Computed values

Formula & Space group & System & Method & Atomic volume [A^3/atom] & observed \\
\hline
KZnP & P-6m2 & - & MACE-MPA-0+D3(BJ) (machine-learned potential) & 24.0 & KZnP (P63/mmc): volume = 24.48 Å³/atom (diffraction) \\
rhombohedral K2PbGeBr6 & R3, rhombohedral & pressurized to 1.5 GPa & r²SCAN & 33.3 & - \\
tetradymite (Bi2Te2S) & - & - & vdW-DF2 & 36.2 & volume = 32.29 Å³/atom (diffraction) \\
orthorhombic Hf2NbAlC4 & Pmmm, orthorhombic & - & r²SCAN & 11.6 & - \\
monoclinic ZrMoS4 & Pm, monoclinic & biaxial ε∥ = +3%, (001) plane & r²SCAN+D3(BJ) & 20.6 & - \\
CuPt-ordered InGaP2 & - & biaxial ε∥ = +2%, (10-10) plane & GGA-PBEsol & 23.3 & - \\
BaLaTi2O5 & P4/mmm & - & r²SCAN & 13.5 & - \\
orthorhombic SiGe & Iba2, orthorhombic & - & GGA-PBEsol & 19.3 & - \\
KIn2 & Imma & - & GGA-PBEsol & 31.0 & - \\
ZrInZn2 & I-4m2 & - & MACE-MPA-0 (machine-learned potential) & 19.3 & - \\
Mg3NiO4 & Pm-3m & -3% uniaxial strain along [110] & rigid-ion Morse (force field) & 9.3 & - \\
tetragonal LaZn2Al2 & P4/mmm, tetragonal & - & HSE & 20.1 & LaZn2Al2 (I4/mmm): volume = 20.29 Å³/atom (diffraction) \\
hexagonal HfAgIn & P63/mmc, hexagonal & - & GGA-PBEsol & 19.5 & - \\
monoclinic NaTlCdTe2 & C2/m, monoclinic & - & PET-OMAD-S (machine-learned potential) & 32.1 & - \\
tetragonal ZrTiZn2Cu2In2 & P-4m2, tetragonal & - & LDA & 15.5 & - \\
tetragonal Ac3O4Br & P4/mmm, tetragonal & - & MACE-MPA-0 (machine-learned potential) & 22.4 & - \\
cubic TaCo2Al & Fm-3m, cubic & - & SCAN & 12.8 & - \\
trigonal SrCaLi2Sn2 & P-3m1, trigonal & - & BEEF-vdW & 27.6 & - \\
Y2LuAlO6 & R-3 & -2% biaxial strain in the (10-10) plane & GGA-PBEsol & 11.7 & - \\
trigonal Ta2Sn2S7Se & P3m1, trigonal & -0.75% [11-20] uniaxial strain & r²SCAN+D3(BJ) & 21.4 & - \\
tetragonal CoPdP & P4/nmm, tetragonal & - & GGA-PBEsol & 12.2 & - \\
monoclinic LuVO4 & P2/c, monoclinic & - & LDA & 10.5 & LuVO4 (I41/amd): volume = 12.80 Å³/atom (298 K, diffraction) \\
orthorhombic BaMg2Sb2 & Fddd, orthorhombic & - & PET-OMAD-S (machine-learned potential) & 32.4 & BaMg2Sb2 (P-3m1): volume = 31.92 Å³/atom (diffraction) \\
orthorhombic MgCdZn3Se5 & Imm2, orthorhombic & - & r²SCAN & 24.6 & - \\